DFT results

[DFT-PBE] CsNaLu3F11 (P-6m2): formation energy = -3.6 eV/atom
[DFT-r2SCAN] Cr₃F₈ (Immm): formation energy = -3.0 eV/atom
[r2SCAN+D4] As₄OS₅ (Cm): formation energy = -0.2 eV/atom
[HSE06+D3] YOCl (P4/nmm): formation energy = -3.4 eV/atom; vs expt.: formation enthalpy -1020 kJ/mol (powder, 298 K, oxide melt drop solution calorimetry)